formula & space group & system & functional & remark & result & measured \\
\hline
Rh5Pt3 & P4/mmm & - & DFT-r2SCAN & - & atomic volume 14.3 Å³/atom & - \\
Mn4PSb2As & Pm & - & HSE12s & - & electronic DOS in a window of about ±0.4 eV centered on the Fermi energy 0.381 states/eV per atom; spin polarization near E_F -17.63 %; highest spin magnetic moment among all atomic sites 3.862 Bohr magnetons & - \\
Ba3In2O6 & I4/mmm & Zr_In, substitution level 1/6 & r²SCAN+SOC & doubtful: it includes the strain energy of another functional's geometry & substitutional energy -5.02 eV & - \\
(010)-oriented Cd5Se3Te2 surface & R3m & 8.8 Å thick layer & HISS & - & calculated direct band gap 2.431 eV & CdSe0.6Te0.4 (hexagonal, P63mc): band gap = 1.55 eV (film, optical absorption) \\
MgRh2Zn2 & P4/mbm & - & PET-OMat-S (machine-learned potential) & without LO-TO splitting & highest optical phonon frequency at Γ 276 1/cm & - \\
Mg3PtAu2 & P4/mmm & (101) surface, 9.1 Å film & BLYP & - & electron work function 3.21 eV & - \\
TiRu2IrCo4 & C2/m & - & vdW-DF-C09 & - & electronic DOS in a window of about ±0.4 eV centered on the Fermi energy 1.303 states/eV per atom & - \\
LaInO & P4/nmm & - & N12 & - & electronic DOS in a window of about ±0.4 eV centered on the Fermi energy 0.442 states/eV per atom & - \\
LaNbO4 & Cmc21 & - & DFT-HSE06 & - & E_form -3.24 eV per atom & - \\
AuIn & P63/mmc & - & optB86b-vdW & doubtful: it includes the strain energy of another functional's geometry & E_form -0.20 eV per atom & AuIn (phase not stated): formation enthalpy = -10.8 kcal/mol (298.15 K) \\
MnIr3 & P-6m2 & (11-20) surface, 5.4 Å film & DFT-r2SCAN & doubtful: it includes the strain energy of another functional's geometry & E_surf 2.58 J m-2 & - \\
(110)-oriented LaCu2SnSb surface & P4/nmm & 8.8 Å thick layer & BEEF-vdW & - & calculated band gap 0.00 eV & - \\
Be12Au & I4/mmm & In_Au, substitution level 1/4 & r²SCAN+SOC & - & electronic DOS in a window of about ±0.4 eV centered on the Fermi energy 0.238 states/eV per atom & - \\
CdAl4As4S & Cm & - & DFT-r2SCAN & doubtful & electron effective mass 0.34 m_0 & - \\
TiCu3Al2 & P63/mmc & In_Al, substitution level 1/12 & DFT-r2SCAN & - & lattice parameter a 4.124 Å; unit-cell parameter c 11.15 Å; average distance from the dopant site to its 7 nearest neighbors 2.633 Å; ΔV_atom/V_atom 1.463 % & - \\
Fe4CoGe2 & R-3m & Co_Fe^{0} (next to 3 Co, 7 Fe and 4 Ge), supercell of 28 atoms & r²SCAN+rVV10 & - & electronic DOS in a window of about ±0.4 eV centered on the Fermi energy 0.558 states/eV per atom; spin polarization near E_F -35.17 %; cell spin magnetic moment 43.65 Bohr magnetons; highest spin magnetic moment among all atomic sites 2.814 Bohr magnetons & - \\